Simulation summary

| compound | symmetry | system | measured | functional | volume [Å³/atom] |
|---|---|---|---|---|---|
| V2Ag3 | I4/mmm, No. 139 | - | - | PBEsol | 15.1 |
| Pb3MgSnS5 | R3m | - | - | r²SCAN-L | 24.4 |
| HfPdCuIn | F-43m, No. 216 | biaxially strained by +1.5% in the (110) plane | - | PBEsol | 16.8 |
| SiSn | P63mc | -0.5% biaxial strain in the (0001) plane | - | r²SCAN | 27.0 |
| BZO | P63/mmc, No. 194 | - | BaZrO3 (Pm-3m): volume 14.73 Å³/atom (diffraction) | r²SCAN+rVV10 | 15.3 |
| Cs2SeI4 | I4/mmm | - | - | HSE06 | 54.2 |
| ordered SrGa1.5Al2.5 | P-4m2, No. 115 | - | - | WC | 21.3 |
| Zr4TiV3As4 | C2/m, No. 12 | - | - | PBEsol | 16.4 |